Simulation summary

compound & space group & case & theory & remark & ionization energy [eV] & lab value \\
\hline
MgAl2TeSe3 & P1 & (001) surface, ending in half a plane of Al over Te, from the bulk band edges & r²SCAN+rVV10 & - & 6.40 & - \\
BaPdTe & P6$_{3}$/mmc & (0001)-oriented surface, terminated by a half-occupied layer of Ba, with PdTe beneath, from the bulk band edges & HSE06 & The ionisation energy lies outside the usual range, so it may be wrong & 1.26 & - \\
ordered Mg$_{0.75}$Hg$_{0.25}$Se & Pmn2$_{1}$ & (100)-oriented surface, MgHgSe$_{2}$-terminated, with Mg$_{2}$Se$_{2}$ beneath, from the bulk band edges & r²SCAN+rVV10 & - & 6.39 & - \\
Sr$_{5}$CaO$_{6}$ & C2/m & (10$\bar{1}$)-oriented surface, Sr$_{5}$CaO$_{6}$-terminated, with Sr$_{5}$CaO$_{6}$ beneath, from the bulk band edges & HSE06 & - & 4.63 & - \\
AuInCr$_{4}$S$_{8}$ & F$\bar{4}$3m & (311)-oriented surface, terminated by a half-occupied layer of S, with Cr, 2 S, S, S and Au beneath, from the bulk band edges & HSE06 & - & 6.34 & - \\
α-SrCN$_{2}$ & - & (011)-oriented surface, N-terminated, with SrC beneath, from the bulk band edges & HSE06 & - & 5.35 & - \\
weberite-type Ag$_{2}$NiGaF$_{7}$ & - & (110)-oriented surface, terminated by a half-occupied layer of F, with F and F beneath, from the bulk band edges & r²SCAN+U & - & 6.96 & - \\
anti-ReO3 Cu$_{3}$N & - & (210)-oriented surface, Cu$_{2}$N-terminated, with Cu beneath, from the bulk band edges & HSE06 & - & 5.03 & - \\
BaYZn3GaO7 & P63mc & (11-20) surface, ending in half a plane of Zn2O4 over BaYZnGaO3, from the bulk band edges & r2SCAN & - & 6.16 & - \\
C$_{14}$H$_{12}$N$_{4}$PbS$_{2}$ & Pc & (100)-oriented surface, H-terminated, with a half-occupied layer of C, N, H (out of HS) and C beneath, from the bulk band edges & HSE06 & - & 6.48 & - \\
PtGeSeS$_{2}$ & C2/m & (20$\bar{1}$)-oriented surface, Se-terminated, with Pt beneath, from the bulk band edges & r²SCAN+rVV10 & - & 5.64 & - \\
cinnabar (HgS) & P3$_{2}$21 & (11$\bar{2}$0)-oriented surface, Hg-terminated, with 2 S and 2 Hg beneath, from the bulk band edges & r²SCAN+rVV10 & - & 5.96 & HgS (phase not stated): ionisation energy 5.9 eV (photoelectric threshold) \\
MgHg4S5 & I-4m2 & (1110) surface, ending in MgHg4S5 over MgHg4S5, from the bulk band edges & r²SCAN+rVV10 & - & 5.86 & - \\
ordered In$_{1.5}$Ga$_{0.5}$O$_{3}$ & Ia$\bar{3}$ & (111)-oriented surface, terminated by 3 O, with 3 O and 6 O beneath, from the bulk band edges & HSE06 & - & 7.52 & - \\
La3ZnAlS7 & P63 & (0001) face, S (out of 4 S) termination above 3 La, from the bulk band edges & r2SCAN & - & 5.26 & - \\
sulvanite-type Cu3VTe4 & P-43m & (111) surface, ending in 3 Cu over 4 Te, from the bulk band edges & r²SCAN+rVV10 & - & 5.52 & - \\
BaMnAsF & P4/nmm & (112) surface, ending in BaAs over Mn2F2, from the bulk band edges & HSE06 & - & 4.00 & - \\
alpha-GeSe & Pnma & (201) surface, ending in Se over Se and 2 Ge, from the bulk band edges & HSE06 & - & 5.41 & GeSe (orthorhombic (GeS-type, Pnma)): ionisation energy 5.47 eV (photoemission) \\
MgPdO3 & R3c & (11-20) surface, ending in O over 2 O, from the bulk band edges & HSE06 & - & 8.27 & - \\
sillenite-type Bi$_{12}$TiO$_{20}$ & - & (110)-oriented surface, terminated by a half-occupied layer of Bi, with 3 O beneath, from the bulk band edges & HSE06 & - & 6.11 & - \\
Ge3F8 & P21/c & (010) surface, ending in 2 F over GeF, from the bulk band edges & HSE06 & - & 8.95 & - \\
RbLiO & Pnma & (101)-oriented surface, terminated by 2 Rb, with O beneath, from the bulk band edges & r2SCAN & - & 2.59 & - \\
C$_{12}$H$_{6}$KN$_{4}$O$_{2}$S & P2$_{1}$/m & (010)-oriented surface, O-terminated, with KC$_{12}$N$_{4}$H$_{6}$S beneath, from the bulk band edges & r²SCAN+rVV10 & - & 4.89 & - \\
C$_{10}$H$_{12}$FeN$_{6}$O$_{2}$PdS$_{4}$ & P$\bar{1}$ & (011)-oriented surface, C-terminated, with H beneath, from the bulk band edges & r²SCAN+rVV10 & - & 4.62 & - \\
AlNbO$_{4}$ & P2/c & (010)-oriented surface, terminated by 2 O, with Al beneath, from the bulk band edges & r2SCAN & - & 7.53 & - \\
SrAs$_{2}$O$_{6}$ & P$\bar{3}$1m & (10$\bar{1}$0)-oriented surface, terminated by a half-occupied layer of SrO$_{2}$, with As beneath, from the bulk band edges & r2SCAN & - & 7.02 & - \\
NaHF$_{2}$ & Pnnm & (001)-oriented surface, NaHF$_{2}$-terminated, with NaHF$_{2}$ beneath, from the bulk band edges & r2SCAN & - & 8.72 & - \\
Ga4SnSb2Se & I-42m & (101) surface, ending in half a plane of Sn over Ga, from the bulk band edges & r²SCAN+rVV10 & - & 4.55 & - \\
NiSb$_{2}$F$_{12}$ & P$\bar{1}$ & (001)-oriented surface, F-terminated, with F, F and Sb beneath, from the bulk band edges & HSE06 & - & 11.42 & - \\
rock salt BaSe & Fm$\bar{3}$m & (110)-oriented surface, BaSe-terminated, with BaSe beneath, from the bulk band edges & HSE06 & - & 4.87 & BaSe (cubic, Fm-3m): ionisation energy 4.7 eV (298 K, photoelectric threshold) \\
BaZnGeSe$_{4}$ & Ama2 & (010)-oriented surface, Se-terminated, with GeSe$_{2}$ (out of ZnGeSe$_{2}$), Zn (out of ZnGeSe$_{2}$), Se and 2 Ba beneath, from the bulk band edges & r²SCAN+rVV10 & - & 7.50 & - \\
C3H6KO7P & P212121 & (100) surface, ending in KHO (out of KHO2) over HO, HO (out of HC2O), half a plane of O, P, 2 C (out of HC2O), O, H, O (out of KHO2) and H2C, from the bulk band edges & r²SCAN+rVV10 & - & 5.58 & - \\